Calculated properties

As measured, unstrained BiVO4 (I41/amd) has a highest zone-centre phonon of 858 cm⁻¹ (Raman). Within DFT (r2SCAN), tetragonal zircon BiVO4 (+0.8% (001) biaxial strain) (remark: without LO-TO splitting) is found to have a top zone-centre optical mode of 870 cm⁻¹.

Within WC, ZrTiSi2O8 [Immm] (on the lattice of ZrTiGe2O8) is found to have a calculated bandgap energy of 1.14 eV.

Within N12-SX, rhombohedral In4GaP3As2 [R3m, #160] is found to have a calculated bandgap energy of 0.84 eV.

SnSi2 [I41/amd] was studied in DFT (PBEsol), where its V/N equals 24.4 A^3/atom.

PBiO5 [C2/c] was studied in DFT (PBEsol), where its wavenumber of the lowest-lying optical phonon at the Brillouin zone centre (negative if imaginary) equals 80.05 cm⁻¹.

Within DFT (r2SCAN), cubic Pd4AlGa3 [Im-3m, #229] is found to have a density of states within about 0.4 eV of the Fermi energy of 0.328 states/eV per atom and a highest zone-center phonon frequency of the computed cell of 239.8 cm⁻¹.

tetragonal HfTiIr4Zn2 [P4/mmm, #123] was studied in DFT (r2SCAN), where its length of lattice vector a equals 4.362 Å, its unit cell dimension c equals 6.191 Å, its ρ equals 15.87 g/cc and its average distance from each atom to its closest neighbor equals 2.658 Å.

rhombohedral HgCd4S2Se3 [R3m, #160] was studied in PET-OMat-S (machine-learned potential), where its elastic stiffness coefficient c44 equals 13.24 GPa, its Hill-averaged Poisson ratio equals 0.351, its longitudinal sound velocity vl (polycrystalline) equals 3.483 km/s, its speed of sound (shear waves, polycrystal) equals 1.668 km/s and its θD from elastic constants equals 182.7 K.

tetragonal MgCd2HgTe4 [P-42m, #111] was studied in DFT (LDA), where its V/N equals 33.1 A^3/atom.

Within rev-vdW-DF2, monoclinic AlBN2 [Pm, #6] (under biaxial strain of +3.6% in the (100) plane, other dimensions fixed) is found to have an E_strain of 38.67 meV per atom and an average of the two in-plane principal stresses (tension taken as positive) of 17.18 GPa.

Within DFT (PBEsol), orthorhombic Y2Au2Ga [Cmmm, #65] is found to have a wavenumber of the lowest-lying optical phonon at the Brillouin zone centre (negative if imaginary) of 62.76 cm⁻¹.

trigonal PbInFeF6 [P3m1, #156] was studied in DFT (r2SCAN), where its calculated bandgap energy equals 0.70 eV.